DFT results

DFT-PBEsol run on Sr6Ca2N4Se [R3m] finished: ΔE_f = -0.82 eV atom⁻¹
PET-OMat-S (machine-learned potential) run on AgYPd2 [P4/mmm] finished: arithmetic mean of the Voigt and Reuss shear moduli = 31.52 GPa, VRH-averaged elastic modulus E = 85.34 GPa, single-crystal elastic constant C11 = 117.0 GPa, single-crystal elastic constant C12 = 100.6 GPa, single-crystal elastic constant C13 = 67.82 GPa, single-crystal elastic constant C33 = 170.1 GPa
optPBE-vdW run on Ba3Ti2S7 [I4/mmm], pressurized to 2 GPa finished: cell volume per atom = 23.9 Å³/atom
PBEsol+SOC run on TiNbAl6 [C2/m] finished: density of states within about 0.2 eV of the Fermi energy = 0.335 states/eV per atom
DFT-PBEsol run on pyrite-type silica finished: lowest optical phonon frequency at Γ (imaginary shown as negative) = 320.9 cm-1, mean electronic dielectric constant ε_∞ = 4.064, direction-averaged n(0) = 2.016, signed birefringence (n_ε − n_ω) = 0.000; vs measured: SiO2 (amorphous): electronic permittivity 2.098 (extrapolated from visible refractive index, refractive index dispersion), refractive index 1.46 (glass); SiO2 (phase not stated): size of the birefringence 0.009
DFT-r2SCAN run on L12 Pd3Sn, ε_biax = +1% in the (110) plane finished: crystal density = 11.23 g/cc, mean nearest-neighbour (NN) spacing = 2.804 Å, shortest Pd–neighbor distance in the first coordination shell = 2.804 Å, longest Pd bond length in the first coordination shell = 2.857 Å, strain along the (110) plane normal = -0.875 %
HSE06+BSE run on calcium pyrophosphate (Ca2P2O7) [C2/m] finished: binding energy of the first direct exciton = 1.065 eV, excitation energy of the lowest-lying bright excitonic state = 6.324 eV, refractive index at λ = 589 nm from the Bethe–Salpeter equation = 1.680; vs measured: Ca2P2O7 (phase not stated): refractive index 1.585 (at 589 nm)
DFT-r2SCAN run on Ta2MoSi6 [C222] finished: ΔE_f = -0.43 eV atom⁻¹
HISS run on TaPd2 [Immm] finished: density of states within about 0.2 eV of the Fermi energy = 0.452 states/eV per atom, mean Fermi velocity ⟨v_F⟩ = 6.406 10⁵ m/s
r²SCAN+D3(BJ)-ATM run on MoReS3Te [P3m1] finished: calculated band gap = 0.00 eV
r²SCAN-L run on CuSiAsSe [R3m] finished: calculated band gap = 0.00 eV
DFT-r2SCAN run on zinc blende cadmium selenide, under uniaxial strain of +3% in the [111] direction finished: cell volume per atom = 29.2 Å³/atom; vs measured: unstrained CdSe (P63mc): volume 28.05 Å³/atom (diffraction)
PBEsol+D3(BJ) run on Cs2SiAsP [Ima2] finished: cell volume per atom = 31.3 Å³/atom
TM run on L11 CuNi finished: cell volume per atom = 10.7 Å³/atom
PET-OMat-S (machine-learned potential) run on MgCd2O3 [P-3m1], +1.5% biaxial strain in the (0001) plane finished: total energy per atom referenced to zero strain = 3.778 meV/atom, average in-plane normal stress (+ tensile, − compressive) = 3.234 GPa
DFT-r2SCAN run on CoAlSi [P21/m] finished: calculated band gap = 0.00 eV
DFT-PBEsol run on Ru2Al3 [I4/mmm], under uniaxial strain of +1% in the [100] direction (remark: without LO-TO splitting) finished: highest phonon wavenumber at q = 0 (without LO–TO splitting) = 413 cm-1
DFT-HSE06 run on HfZr2GeO8 [P2/m] finished: calculated direct band gap = 4.051 eV
HISS run on AgIn2AlF6 [Fm-3m] finished: cell volume per atom = 15.6 Å³/atom
PET-MAD-S 1.6 (machine-learned potential) run on CaZnAsF [P4/nmm] finished: arithmetic mean of the Voigt and Reuss shear moduli = 29.95 GPa, VRH-averaged elastic modulus E = 77.69 GPa, single-crystal elastic constant C11 = 139.9 GPa, single-crystal elastic constant C12 = 25.12 GPa, single-crystal elastic constant C13 = 38.86 GPa, single-crystal elastic constant C33 = 93.84 GPa
rev-vdW-DF2 run on RbAlPH [P63mc] finished: directional harmonic mean hole mass ⟨1/m_h*⟩⁻¹ = 1.594 m_0
WC run on Zr8FeNi3 [P422] (remark: doubtful: it includes the strain energy of another functional's geometry) finished: energy relative to the composition-weighted average of Zr2Ni and Zr2Fe in their I4/mcm forms = 6.175 meV/atom
DFT-PBEsol run on InAl5N4As2 [R3] finished: lowest optical phonon frequency at Γ (imaginary shown as negative) = 98.62 cm-1, mean electronic dielectric constant ε_∞ = 7.200, direction-averaged n(0) = 2.683
DFT-r2SCAN run on ZrSe [P4/nmm] finished: density of states within about 0.4 eV of the Fermi energy = 0.559 states/eV per atom
r²SCAN+D3(BJ) run on LaH2Br [R-3m], at 3 GPa finished: cell volume per atom = 17.3 Å³/atom
r²SCAN-L run on TaPt2 [Immm] finished: cell volume per atom = 16.1 Å³/atom; vs measured: TaPt2 (Cmcm): volume 15.90 Å³/atom (diffraction)
PET-OMat-S (machine-learned potential) run on L21 FeCo2In finished: lowest optical phonon frequency at Γ (imaginary shown as negative) = 169.0 cm-1
DFT-PBEsol run on Ag3PSe4 [Pmn21] finished: ΔE_f = -0.07 eV atom⁻¹
DFT-HSE06 run on Nb5Cr [Cmmm] finished: ΔE_f = 0.23 eV atom⁻¹
DFT-HSE06 run on ScSbO4 [Cmmm], ε_biax = -2% in the (010) plane finished: calculated band gap = 3.84 eV
rVV10 run on VTaCSe2 [P3m1] finished: density of states within about 0.2 eV of the Fermi energy = 0.245 states/eV per atom
DFT-PBEsol run on Sr4BaO5 [I4/mmm] finished: lowest optical phonon frequency at Γ (imaginary shown as negative) = 63.35 cm-1, mean electronic dielectric constant ε_∞ = 3.960, direction-averaged n(0) = 1.990, signed birefringence (n_ε − n_ω) = -0.004